[a calculation of effective masses (r2SCAN on HSE06's structure, without spin-orbit coupling)] rhombohedral MgPbO3 in #148: mh* along the lightest direction = 2.90 m0, mh* along the heaviest direction = 3.43 m0, VB1–VB2 splitting at the VBM = 0.17 eV, smallest vertical gap to the next band up among states near the conduction band edge = 2.47 eV, minimum energy spacing between the highest and second-highest valence bands near the band edge = 0.00 eV
[r2SCAN+D4] tetradymite (Bi2Te2S) in R-3m: volume = 32.2 Å^3/atom; vs lab value: volume 32.29 Å³/atom (diffraction)
[r2SCAN+rVV10] hexagonal Ba2AsCl in #194: volume = 36.0 Å^3/atom
[r²SCAN] CsLi2As in Pmmn: Eg^dir (r2SCAN starting bands) = 1.21 eV
[r²SCAN] hexagonal ZrCaB4 in #191: lowest principal value of ρe-ph at 300 K from the r2SCAN functional = 14.80 μΩ·cm, ρ_max/ρ_min over crystal directions in r2SCAN = 1.53, phonon-limited resistivity at 77 K from the Ziman formula (r2SCAN) = 0.75 μΩ·cm, temperature coefficient of the phonon-limited resistivity at 300 K in r2SCAN = 0.539 % per K, electron transport lifetime τtr at 300 K (Drude model, r2SCAN) = 15.8 fs, r2SCAN plasma frequency = 4.30 eV
[r2SCAN+rVV10] rhombohedral BiTl2KCl6 in #148: heat of formation = -1.44 eV atom⁻¹
[r²SCAN] tetragonal Ni2YSi2 in #139: heat of formation = -0.73 eV atom⁻¹
[r²SCAN] trigonal MgLa5 in #164: mass per unit volume = 5.65 g/cm^3, formation energy ΔEcp relative to the most competing phases = 62 meV atom⁻¹, DOS at the Fermi level = 1.24 per eV per atom
[r²SCAN] hexagonal Zr2CTe in #194: calculated Eg = 0.00 eV
[r²SCAN] rhombohedral HfAl2MgN4 in #160: volume = 11.0 Å^3/atom
[r²SCAN] rhombohedral LiSbTe2 in #166: optical permittivity ε_opt = 17.24
[r²SCAN] Ca(SCN)2 in C2/c, gap: own, wavelength: 589, thickness: 500: birefringence at 589 nm = 0.660, Vd = 16.2
[HSE06] monoclinic Pb2C2O4Br2 in #12: calculated direct gap Eg^dir = 4.01 eV
[HSE06] monoclinic GaPtSe in #14: volume = 18.6 Å^3/atom
[r²SCAN] NaSnP in R3m: mass per unit volume = 3.67 g/cm^3, formation energy ΔEcp relative to the most competing phases = 24 meV atom⁻¹, crystal binding energy relative to isolated atoms = 2.94 eV atom⁻¹
[r2SCAN, of the electrons alone, at long wavelengths] monoclinic CaSrIBr3 in #14: birefringence magnitude = 0.018, real part of the refractive index = 1.862
[r2SCAN+rVV10] tetragonal TlNaBr4 in #121: volume = 35.0 Å^3/atom
[r2SCAN, for the best-conducting or the mean polarisation] rhombohedral Pm2TlI2 in #166 (remark: above a zero of ε1 at 0.49 eV that is too damped to count): lowest plasmon energy ħω_p (highest-conductivity or averaged polarization) = 14.99 eV
[r2SCAN+rVV10] BaAu2P4 in Fddd: ε(0) = 19.6
[rev-vdW-DF2] Hf2SeBr5 in Cm: volume = 28.9 Å^3/atom
[r²SCAN] tetragonal FeSr2TlO5 in #123: total magnetic moment per atom = 0.00 Bohr magnetons per atom
[HSE06] rhombohedral NaGeBr3 in #148: calculated Eg = 3.97 eV
[r²SCAN] VMnFeNi in F-43m: max. atomic moment = 3.51 Bohr magnetons, magnetization = 1.19 T, absolute value of the spin polarization at EF = 23 %
[r²SCAN] tetragonal Be2Pd in #139: heat of formation = -0.34 eV atom⁻¹
[HSE06] monoclinic CrKSbO6 in #13: calculated Eg = 3.37 eV
[r2SCAN+rVV10] TbOBr in P4/nmm: heat of formation = -3.30 eV atom⁻¹
[r²SCAN] monoclinic ZrLi2Cs2Te4 in #12: ε(0) = 31.8
[HSE06] monoclinic ZnCs2SiTe4 in #5: calculated Eg = 2.34 eV
[r2SCAN+D4] HfBr2F2 in I4/mmm: total magnetic moment per atom = 0.00 Bohr magnetons per atom
[r2SCAN+rVV10 with independent particles and HSE06's gap, at long wavelengths] trigonal K2Sb2B2O7 in #164, gap: HSE06, wavelength: 589, thickness: 500: long-wavelength refractive index (IPA) = 1.94, static birefringence Δn (IPA) = 0.160
[r²SCAN] hexagonal VPdS2 in #194: total magnetic moment per atom = 0.00 Bohr magnetons per atom
[r2SCAN with spin-orbit coupling] rucklidgeite (Bi2PbTe4): E_inv (r2SCAN, negative for inverted bands) = -0.45 eV